Simulation summary

| formula | symmetry | system | functional | remark | top zone-centre optical mode [cm-1] | lab value |
|---|---|---|---|---|---|---|
| Cs3TaSe2Po2 | Fmm2, No. 42 | - | HSE06 | without LO-TO splitting | 287 | - |
| In3GaSb4 | R-3m, No. 166 | - | PBEsol | without LO-TO splitting | 119 | - |
| La2Ni2GeP | P-6m2 | - | PBEsol | without LO-TO splitting | 273 | - |
| RbTlGeCl5Br | Imm2 | - | PBEsol | without LO-TO splitting | 300 | - |
| AgInTe2 | I-42m, No. 121 | - | PBEsol | without LO-TO splitting | 211 | AgInTe2 (I-42d): highest zone-centre phonon 168 cm⁻¹ (far-infrared reflectivity) |
| HfIn3N4 | Pm-3m, No. 221 | - | PBEsol | without LO-TO splitting | 464 | - |
| β-PtO2 | Pnnm | -1.5% uniaxial strain along [001] | r2SCAN | without LO-TO splitting | 711 | unstrained PtO2 (α, P-3m1): highest zone-centre phonon 560 cm⁻¹ (Eg, highest of Raman-active modes only, Raman scattering) |
| CsBa2O6At | R-3 | - | r2SCAN | without LO-TO splitting | 643 | - |
| Ag3Pt5 | Amm2 | on the lattice of Ag3Au5 | MACE-MPA-0 (machine-learned potential) | without LO-TO splitting | 137 | - |
| SrCaZnAs2 | Cmc21, No. 36 | - | PET-OMAD-S (machine-learned potential) | without LO-TO splitting | 256 | - |
| Sr2ZnBi2 | Cmc21 | - | PET-OMat-S (machine-learned potential) | without LO-TO splitting | 140 | - |
| LaPdAsF | P4/nmm, No. 129 | - | PET-MAD-S 1.6 (machine-learned potential) | doubtful: it relaxed to a cell whose proportions differ from the given one's by over 8%; without LO-TO splitting | 269 | - |
| Cu6InSn | Fm-3m, No. 225 | - | PET-OMat-S (machine-learned potential) | without LO-TO splitting | 212 | - |
| CaO2 | C2/c | +2% uniaxial strain along [010] | r2SCAN+D4 | without LO-TO splitting | 894 | - |
| cubic CeO2 | - | - | r2SCAN | without LO-TO splitting | 435 | highest zone-centre phonon 464 cm⁻¹ (cubic fluorite, ceramic, 300 K, Raman scattering) |
| CsRbAu2O4 | Amm2 | at 2 GPa | PBEsol | without LO-TO splitting | 611 | - |
| MgBeZn2Te4 | R3m | -2.4% biaxial strain in the (10-10) plane, other dimensions held | PBEsol | without LO-TO splitting | 491 | - |
| cubic Laves phase NbCr2 | - | -0.8% uniaxial strain parallel to [001] | HSE06 | without LO-TO splitting | 417 | - |
| Cd3HgSeTe3 | Pmm2, No. 25 | - | r2SCAN | without LO-TO splitting | 172 | - |
| L12 Pt3In | Pm-3m | - | r2SCAN | without LO-TO splitting | 182 | - |
| Sn4S3Se3Te2 | P3m1, No. 156 | - | r2SCAN+rVV10 | without LO-TO splitting | 310 | - |
| Mg2ZnCdTe4 | Pm, No. 6 | - | r2SCAN | without LO-TO splitting | 262 | - |
| BaTiN2 | I-42d | - | PET-MAD-S 1.6 (machine-learned potential) | without LO-TO splitting | 821 | - |
| 1T-PdSe2 | - | shear strain of +1.5% between the [0001] and [1-100] directions | HISS | without LO-TO splitting | 265 | unstrained PdSe2 (orthorhombic puckered pentagonal layered, Pbca): highest zone-centre phonon 271.5 cm⁻¹ (300 K, Raman) |
| Ge7Si | Cm, No. 8 | shear strain of +4.5% between the [100] and [010] directions | GFN1-xTB (tight binding) | without LO-TO splitting | 313 | - |
| rock salt SrO | - | shear strain of +2.4% between the [001] and [110] directions | r2SCAN | without LO-TO splitting | 218 | unstrained SrO (Fm-3m): highest zone-centre phonon 224 cm⁻¹ |
| GeClBr | C2/m, No. 12 | - | LDA | without LO-TO splitting | 234 | - |
| TiAs | P-6m2, No. 187 | biaxially strained by -2% in the (0001) plane | PBEsol | without LO-TO splitting | 296 | - |
| BaAu2Ga2 | I4/mmm, No. 139 | +0.75% uniaxial strain parallel to [001] | r2SCAN | without LO-TO splitting | 162 | - |
| YRhTe | F-43m, No. 216 | - | PET-OMAD-S (machine-learned potential) | without LO-TO splitting | 184 | - |
| TaAsO5 | P4/nmm | -2.4% uniaxial strain along [110] | PBEsol | without LO-TO splitting | 999 | - |
| AcScSeO6 | P312 | - | PBEsol | without LO-TO splitting | 672 | - |